{"formula": "LiSrN", "sg": "P4₂/mmc, No. 131", "xc": "GGA-PBEsol", "lowest q = 0 optical phonon frequency ν_opt (minus sign if imaginary) [cm-1]": 119.0, "κl,avg (300 K) [W m⁻¹ K⁻¹]": 10.99, "lattice thermal conductivity κ⊥ (normal to c) at 300 K [W m⁻¹ K⁻¹]": 12.91, "phonon thermal conductivity along the c-axis at 300 K [W m⁻¹ K⁻¹]": 7.160, "average lattice thermal conductivity of the isotopically pure crystal at 300 K [W m⁻¹ K⁻¹]": 11.17}
{"formula": "YRu₂B₂", "sg": "I4/mmm, No. 139", "xc": "SevenNet-l3i5 (machine-learned potential)", "lowest q = 0 optical phonon frequency ν_opt (minus sign if imaginary) [cm-1]": 88.98}
{"formula": "Ba₂LaZrO₆", "sg": "C2/m, No. 12", "case": "under 4 GPa", "xc": "GGA-PBEsol", "lowest q = 0 optical phonon frequency ν_opt (minus sign if imaginary) [cm-1]": 59.52}
{"formula": "NaAcSbH", "sg": "P6̄m2, No. 187", "case": "under uniaxial strain of -1% in the [0001] direction", "xc": "HSE06 hybrid DFT", "lowest q = 0 optical phonon frequency ν_opt (minus sign if imaginary) [cm-1]": 72.82}
{"formula": "Au₂CuSbSe₄", "sg": "I4̄2m, No. 121", "xc": "GGA-PBEsol", "lowest q = 0 optical phonon frequency ν_opt (minus sign if imaginary) [cm-1]": 25.79}
{"formula": "Hf₂SnSb₃", "sg": "P4̄m2, No. 115", "xc": "GGA-PBEsol", "lowest q = 0 optical phonon frequency ν_opt (minus sign if imaginary) [cm-1]": 65.86}
{"formula": "NbAu", "sg": "Pmma, No. 51", "case": "in the NbPt lattice", "xc": "r2SCAN meta-GGA", "lowest q = 0 optical phonon frequency ν_opt (minus sign if imaginary) [cm-1]": 83.97}
{"formula": "ZrNbRu", "sg": "I4mm, No. 107", "xc": "PET-MAD-S 1.6 (machine-learned potential)", "lowest q = 0 optical phonon frequency ν_opt (minus sign if imaginary) [cm-1]": 161.4}
{"formula": "Sc3CdGa2", "sg": "P4/mmm", "xc": "GGA-PBEsol", "lowest q = 0 optical phonon frequency ν_opt (minus sign if imaginary) [cm-1]": 91.87}
{"formula": "K₂SeI₄", "sg": "I4/mmm, No. 139", "case": "+3.38% shear deformation between [001] and [110]", "xc": "GGA-PBEsol", "lowest q = 0 optical phonon frequency ν_opt (minus sign if imaginary) [cm-1]": 28.38, "mean electronic dielectric constant ε∞": 4.582, "static refractive index n(0) averaged over directions": 2.141}
{"formula": "Al₂B₆N₅P₃", "sg": "P3m1, No. 156", "xc": "GGA-PBEsol", "lowest q = 0 optical phonon frequency ν_opt (minus sign if imaginary) [cm-1]": 87.56}
{"formula": "MgCd2WN4", "sg": "I-42m", "xc": "GGA-PBEsol", "lowest q = 0 optical phonon frequency ν_opt (minus sign if imaginary) [cm-1]": 110.6, "mean electronic dielectric constant ε∞": 6.518, "static refractive index n(0) averaged over directions": 2.553, "ne − no": 0.165}
{"formula": "Be₃CdSe₂Te₂", "sg": "R3m, No. 160", "xc": "r2SCAN meta-GGA", "lowest q = 0 optical phonon frequency ν_opt (minus sign if imaginary) [cm-1]": 39.24}
{"formula": "NaAlSe₂", "sg": "C2/c, No. 15", "case": "(001) in-plane biaxial strain of +0.8%", "xc": "GGA-PBEsol", "lowest q = 0 optical phonon frequency ν_opt (minus sign if imaginary) [cm-1]": 65.07}
{"formula": "AgInGeSe₄", "sg": "I4̄, No. 82", "case": "under uniaxial strain of +1.5% in the [001] direction", "xc": "GGA-PBEsol", "lowest q = 0 optical phonon frequency ν_opt (minus sign if imaginary) [cm-1]": 48.82}
{"formula": "solid hydrogen peroxide (HO)", "sg": "P41212", "case": "+2.4% biaxial strain in the (110) plane, other dimensions held", "xc": "r²SCAN+D3(BJ)", "lowest q = 0 optical phonon frequency ν_opt (minus sign if imaginary) [cm-1]": 88.34}
{"formula": "LaYPt₂", "sg": "Amm2, No. 38", "case": "(001) in-plane biaxial strain of +1.6%", "xc": "GGA-PBEsol", "lowest q = 0 optical phonon frequency ν_opt (minus sign if imaginary) [cm-1]": 64.20}
{"formula": "aluminum niobate (AlNbO₄)", "sg": "Pnc2, No. 30", "xc": "PET-OMAD-S (machine-learned potential)", "lowest q = 0 optical phonon frequency ν_opt (minus sign if imaginary) [cm-1]": 135.2, "κl,avg (300 K) [W m⁻¹ K⁻¹]": 6.094, "average lattice thermal conductivity of the isotopically pure crystal at 300 K [W m⁻¹ K⁻¹]": 6.096, "experimental value": "AlNbO4 (C2/m): thermal conductivity 2 W/(m K) (polycrystal, 90.6% dense, 298 K, laser flash with DSC heat capacity)"}
{"formula": "TaPd₂", "sg": "Cmcm, No. 63", "case": "+1.6% (001) biaxial strain, out-of-plane dimension fixed", "xc": "GGA-PBEsol", "lowest q = 0 optical phonon frequency ν_opt (minus sign if imaginary) [cm-1]": 39.27}
{"formula": "Pd₇Zn", "sg": "Fm3̄m, No. 225", "xc": "PET-OMAD-S (machine-learned potential)", "lowest q = 0 optical phonon frequency ν_opt (minus sign if imaginary) [cm-1]": 84.55}
{"formula": "In2Al2As3Sb", "sg": "R3m", "case": "+3% uniaxial strain along [1-100]", "xc": "PET-OMat-S (machine-learned potential)", "lowest q = 0 optical phonon frequency ν_opt (minus sign if imaginary) [cm-1]": 21.04}
{"formula": "CaAg2S2", "sg": "I4/mmm", "xc": "SevenNet-0 (machine-learned potential)", "lowest q = 0 optical phonon frequency ν_opt (minus sign if imaginary) [cm-1]": -28.60}
{"formula": "CaAg₂GeS₄", "sg": "I222, No. 23", "xc": "GGA-PBEsol", "lowest q = 0 optical phonon frequency ν_opt (minus sign if imaginary) [cm-1]": 46.58}
{"formula": "Hf₂TiGeO₈", "sg": "C222, No. 21", "xc": "r2SCAN meta-GGA", "lowest q = 0 optical phonon frequency ν_opt (minus sign if imaginary) [cm-1]": 88.22, "mean electronic dielectric constant ε∞": 4.395, "static refractive index n(0) averaged over directions": 2.096}
{"formula": "V₂MoCr", "sg": "F4̄3m, No. 216", "case": "+3% (001) biaxial strain, out-of-plane dimension fixed", "xc": "r2SCAN meta-GGA", "lowest q = 0 optical phonon frequency ν_opt (minus sign if imaginary) [cm-1]": 218.7}
{"formula": "Sc3ZnO", "sg": "Pm-3m", "xc": "SevenNet-l3i5 (machine-learned potential)", "lowest q = 0 optical phonon frequency ν_opt (minus sign if imaginary) [cm-1]": -36.25}
{"formula": "BeCdPo₂", "sg": "Pmn2₁, No. 31", "xc": "HISS+SOC", "lowest q = 0 optical phonon frequency ν_opt (minus sign if imaginary) [cm-1]": 26.97}
{"formula": "LaTi₂Al₄", "sg": "I4/mmm, No. 139", "xc": "MACE-MPA-0 (machine-learned potential)", "lowest q = 0 optical phonon frequency ν_opt (minus sign if imaginary) [cm-1]": 100.5}
{"formula": "BaMg₂Cu₂", "sg": "I4/mmm, No. 139", "case": "under uniaxial strain of +1.5% in the [001] direction", "xc": "SG4", "lowest q = 0 optical phonon frequency ν_opt (minus sign if imaginary) [cm-1]": 98.12}
{"formula": "Ta₂Si₃C₄Ge", "sg": "I4̄m2, No. 119", "case": "(110) in-plane biaxial strain of -3%", "xc": "GGA-PBEsol", "lowest q = 0 optical phonon frequency ν_opt (minus sign if imaginary) [cm-1]": 42.21}
{"formula": "Zr2PdSi2", "sg": "Immm", "xc": "GGA-PBEsol", "lowest q = 0 optical phonon frequency ν_opt (minus sign if imaginary) [cm-1]": 138.2, "λe-ph": 0.296, "electron mean free path at 300 K [nm]": 6.615}
{"formula": "Ba₂TiPtO₆", "sg": "Fm3̄m, No. 225", "xc": "PET-OMat-S (machine-learned potential)", "lowest q = 0 optical phonon frequency ν_opt (minus sign if imaginary) [cm-1]": 125.1, "κl,avg (300 K) [W m⁻¹ K⁻¹]": 4.796, "average lattice thermal conductivity of the isotopically pure crystal at 300 K [W m⁻¹ K⁻¹]": 4.810}